Crystal  Symmetry  Case  Theory  Remark  Result  expt.
ScGaAlN3  I4mm, tetragonal  under biaxial strain of +1.5% in the (110) plane  HSE06  -  calculated bandgap 1.99 eV  -
Ti3SO5  P31m, trigonal  -  rVV10  -  highest phonon frequency at q = 0 for the cell used in the calculation 599.1 1/cm  -
antiperovskite Ca3SnO  Pm-3m, cubic  -  LAK  -  volume 23.0 Å3/atom  volume 22.59 Å³/atom (diffraction)
SrLaAu2P2  P-3m1, trigonal  -3.6% uniaxial strain parallel to [11-20]  WC  without LO-TO splitting  highest optical phonon frequency at Γ 292 1/cm  -
Ru2AlSi  Fm-3m  +1% uniaxial strain along [110]  PBEsol  -  volume 12.6 Å3/atom  -
YPd6Si  P4/mmm, tetragonal  -  MACE-MPA-0 (machine-learned potential)  -  second-order elastic constant C44 66.15 GPa; νH 0.356  -
HfSeTe  P3m1  -  vdW-DF-cx  -  average DOS within approximately ±0.2 eV of the Fermi level 0.160 states/eV per atom; average Fermi velocity 3.155 10⁵ m/s  -
Mg5S2Te3  I-4m2, tetragonal  strained +3.6% in shear between [110] and [001]  PBEsol  -  lowest zone-center optical phonon frequency (negative if imaginary) 39.08 1/cm; mean electronic dielectric constant ε∞ 5.270; static refractive index n(0) averaged over directions 2.296  -
MgPbHg2S4  Cm, monoclinic  cell parameters taken from MgCdHg2S4  SevenNet-l3i5 (machine-learned potential)  without LO-TO splitting  highest optical phonon frequency at Γ 379 1/cm  -
InAl3P4  I-42m, tetragonal  -  PBEsol+D3  -  calculated minimum vertical band gap 1.585 eV  -
Pd2AuAl3  P4/mmm, tetragonal  -  r2SCAN  -  formation energy from the elements -0.70 eV/atom  -
La6As3P  Cm, monoclinic  -  PBEsol  -  volume 32.0 Å3/atom  -
SiBr4  I-42m, tetragonal  at 4 gigapascals  HSE06+D3  -  volume change -28.03 %  -
ZrSn2Se6  C2/m, monoclinic  -  BEEF-vdW  doubtful: it relaxed to a cell whose proportions differ from the given one's by over 8%  formation energy from the elements -0.63 eV/atom  -
ScRuCo2C  P4/mmm, tetragonal  -  WC  -  average DOS within approximately ±0.4 eV of the Fermi level 0.559 states/eV per atom; spin polarisation of the electronic states near the Fermi level -24.02 %; highest spin moment of any atom 0.527 Bohr magnetons  -
Cd7S6Se  R3m, rhombohedral  -  PBEsol  -  bulk modulus K 60 GPa  -
Ag4OSe  P4mm, tetragonal  -  r2SCAN  -  formation energy from the elements -0.05 eV/atom  -
MgAg2  C2/c, monoclinic  -  PBEsol  -  electron-phonon resistivity at 300 K 4.2 micro-ohm cm  -
LaTa2Ru3  P4/mmm, tetragonal  -  PET-OMAD-S (machine-learned potential)  -  formation energy from the elements -0.37 eV/atom  -
Ta5VSn6  C2/m, monoclinic  -  PBEsol  -  average DOS within approximately ±0.4 eV of the Fermi level 0.586 states/eV per atom; Voigt–Reuss–Hill shear modulus 72.68 GPa; Hill-averaged Young's modulus 183.8 GPa; highest phonon frequency at q = 0 for the cell used in the calculation 246.2 1/cm; energy of mixing ΔE_mix (reference states: VSn and TaSn, both in space group P6/mmm) 10.93 meV/atom; νH 0.265  -
Cs2CaH2F2  I4/mmm, tetragonal  at 4 gigapascals  r2SCAN  without LO-TO splitting  highest optical phonon frequency at Γ 1098 1/cm  -
MnGa4  Im-3m, cubic  -  r²SCAN+rVV10  -  average DOS within approximately ±0.4 eV of the Fermi level 0.242 states/eV per atom; highest spin moment of any atom 1.926 Bohr magnetons  ordered moment 0.8 μB (for Mn, at 1.5 K, by neutron powder diffraction, on a polycrystal)
Be2CuInS4  I-42m, tetragonal  -  PBEsol+D3  -  conduction-band effective mass 0.24 m0  -
BaCa3H4N4  I4mm  -  PBEsol  doubtful: the cell and its end members may not have kept one structure  energy of mixing ΔE_mix (reference states: BaHN and CaHN, both in space group I4mm) 48.88 meV/atom  -